Calculated properties

YZrInGa (#99) | hybrid DFT (HSE06) | calculated energy gap: 0.0 eV
Sc3Rh2 (P-3m1), on the lattice of Sc3Pt2 | hybrid DFT (HSE06) | calculated energy gap: 0.0 eV
In₃Al₂P₂As₃ (#44), strained +1.5% in shear between [100] and [001] | hybrid DFT (HSE06) | calculated energy gap: 1.5 eV
Na2SnTeO6 (R-3) | hybrid DFT (HSE06) | calculated energy gap: 2.9 eV
BaMgCu₂ (#12) | DFT-LDA | calculated energy gap: 0.0 eV
SnGeBi₂Te₅ (#160), +0.8% uniaxial strain parallel to [11̄00] | hybrid DFT (HSE06) | calculated energy gap: 0.4 eV
ordered In₀.₅Ga₀.₅Sb (#156) | sX-LDA | calculated energy gap: 0.0 eV; vs experiment: In0.5Ga0.5Sb (alloy, F-43m): band gap 0.43 eV
Cr₂AlB₂ MAB phase | hybrid DFT (HSE06) | calculated energy gap: 0.0 eV
ordered Sc₀.₇₅In₀.₂₅N (#47) | DFT-LDA | calculated energy gap: 0.6 eV
RbBaP (#216) | hybrid DFT (HSE06) | calculated energy gap: 1.6 eV
Cd₃S₂Se (#31) | B1WC | calculated energy gap: 1.6 eV
Al2NP (R3m), -2.4% biaxial strain in the (0001) plane | HSE06+D3(BJ) (remark: doubtful: the cell isn't fully relaxed) | calculated energy gap: 0.0 eV
LaRhAs (#109), (001) biaxial strain, ε = -1.5% | hybrid DFT (HSE06) | calculated energy gap: 0.0 eV
Mg₃Zn₃SeTe₅ (#156) | hybrid DFT (HSE06) | calculated energy gap: 1.6 eV
BaAg₂SnTe₄ (#23) | optB88-vdW | calculated energy gap: 0.0 eV
hexagonal perovskite barium nickelate, (101̄0) biaxial strain, ε = +0.75% | hybrid DFT (HSE06) | calculated energy gap: 3.2 eV
SrCdAsI (#166), +2% biaxial strain in (0001), no Poisson relaxation | TASK | calculated energy gap: 1.3 eV
GaSnSb (P-3m1), -3% uniaxial strain along [1-100] | DFT (PBEsol) | calculated energy gap: 0.0 eV
ordered Cd₀.₅Hg₀.₅Se (#160) | mBJ | calculated energy gap: 0.7 eV
K4ZnSb2 (R-3m), +2% biaxial strain in the (10-10) plane, other dimensions held | DFT (r2SCAN) | calculated energy gap: 1.2 eV
Ba₃Sc₃Ge₂SbO₁₄ (#150) | r2SCAN-L | calculated energy gap: 3.7 eV
A15 V3Ge (Pm-3n), -1.5% uniaxial strain along [001] | DFT (PBEsol) | calculated energy gap: 0.0 eV; vs experiment: unstrained V3Ge (Pm-3n): band gap 0 eV (a metal, no gap)
Sn2Te5 (C2/m) | evGW0@r2SCAN | calculated energy gap: 0.8 eV
L12 VRh₃ | HSE12 | calculated energy gap: 0.0 eV
Mg₂Cd₃SeTe₄ (#160), +2.4% biaxial strain in (101̄0), no Poisson relaxation | DD-r2SCANH | calculated energy gap: 1.6 eV
Hf2GaC (R-3m), +1.5% uniaxial strain along [11-20] | hybrid DFT (HSE06) | calculated energy gap: 0.0 eV
HfPd₆Zn (#123), (001) biaxial strain, ε = +0.75% | HISS | calculated energy gap: 0.0 eV
NiGa₂S₄ (nickel gallium sulfide) (#12) | PBEsol+DMFT | calculated energy gap: 1.1 eV; vs experiment: NiGa2S4 (P-3m1): band gap 1.6 eV (0 K, indirect absorption edge against temperature)
Sc2ZnAl3 (R-3m), +1.5% biaxial strain in the (0001) plane | hybrid DFT (HSE06) | calculated energy gap: 0.0 eV
Ga₅N₂AsSb₂ (#160) | v2-sregTM | calculated energy gap: 0.0 eV
ordered In₀.₅Ga₀.₅N (#8) | GW (G₀W₀@r2SCAN) | calculated energy gap: 1.4 eV; vs experiment: In0.5Ga0.5N (alloy, wurtzite, P63mc): band gap 1.75 eV (film, 295 K, optical absorption)
ZnPbSn2P3Sb (P1), +0.5% biaxial strain in the (100) plane | hybrid DFT (HSE06) | calculated energy gap: 0.4 eV